First-principles data

DFT (PBE) predicts that LaSc2S4Cl in P4/mmm has a theoretical energy band gap of 0.61 eV. DFT-LDA gives SiSn in P63mc (remark: doubtful: the gap is so narrow that the bands may be crossed or inverted) a theoretical energy band gap of 0.11 eV. r2SCAN meta-GGA predicts that scandium indium gallium oxide (ScInGa2O6) in Cm has a theoretical energy band gap of 2.47 eV. DFT (PBEsol) gives HfZr2NbO8 in Pmm2 (+3% uniaxial strain along [100], other dimensions held) a theoretical energy band gap of 0.00 eV. DFT (PBE) predicts that Ni4GeSi3 in P21/m has a theoretical energy band gap of 0.00 eV. DFT (PBE) gives barium strontium titanium oxide (BaSrTi2O6) in Fm-3m (+1.5% uniaxial strain along [111]) a theoretical energy band gap of 1.77 eV. Experiment gives Ba0.5Sr0.5TiO3 (alloy, Pm-3m) an optical gap of 3.96 eV (film). DFT (PBEsol) gives lithium cobalt vanadium oxide (Li3Co2VO6) in C2/m (-3% uniaxial strain along [010], other dimensions held) a theoretical energy band gap of 0.00 eV. PBE0 predicts that Gd2O2Te in I4/mmm (remark: doubtful: the step to a band edge, which was taken from another method's bands, may not hold here) has a theoretical energy band gap of 2.99 eV. DFT (PBE) predicts that tungsten molybdenum oxide (W2MoO9) in Cmmm (+2% uniaxial strain along [100]) has a theoretical energy band gap of 0.27 eV. HSE06@PBE gives GaAl3N4 in Cm a theoretical energy band gap of 4.85 eV. Experimentally, Al0.75Ga0.25N (alloy, wurtzite, P63mc) has a band gap of 5.25 eV (film, 300 K, deep-UV photoluminescence). r2SCAN+rVV10 gives berthierite (FeSb2S4) (-2.4% uniaxial strain along [100]) (remark: doubtful) a theoretical energy band gap of 0.56 eV. HSE06 hybrid DFT predicts that In2PAs in R3m has a theoretical energy band gap of 0.38 eV.